Simulation summary

At the Stillinger-Weber (force field) level, Cd4SSeTe2 (Pm) (+3% biaxial strain in the (001) plane) (remark: without LO-TO splitting) shows a highest Γ-point phonon frequency of 332 cm^-1. According to LDA, t-hafnium oxide has a theoretical direct gap E$_g$,dir of 4.609 eV. As measured, HfO2 (monoclinic, P21/c) has a smallest direct gap of 5.61 eV (powder, 300 K, diffuse reflectance). At the CHGNet 0.3.0 (machine-learned potential) level, iron monoboride (FeB) (Pnma) shows a volume of 8.0 Å3/atom. In experiments on it, the volume is 8.23 Å³/atom (300 K, diffraction). At the PW91 level, GeSc$_2$SeTe$_3$ (Imm2) (-0.75% [001] uniaxial strain) (remark: doubtful: the gap is so narrow that the bands may be crossed or inverted) shows a theoretical bandgap energy of 0.14 eV. According to RPBE, ZrSi$_7$C$_8$ (P3m1) (remark: doubtful: it includes the strain energy of another functional's geometry) has an E$_f$ of -0.17 eV per atom. At the SCAN level, Cr2CN (P-6m2) (-4.5% uniaxial strain along [0001]) shows a DOS within ~0.2 eV of E$_F$ of 0.447 states/eV per atom. According to SevenNet-0+D3(BJ) (machine-learned potential), Hf2ZrTiS8 (P2/m) (-2% biaxial strain in the (001) plane) has a volume of 20.2 Å3/atom. According to r²SCAN, Ti$_3$Cu$_2$Al$_2$ intermetallic (I4mm) (under biaxial strain of -3% in the (001) plane) has a volume of 14.4 Å3/atom.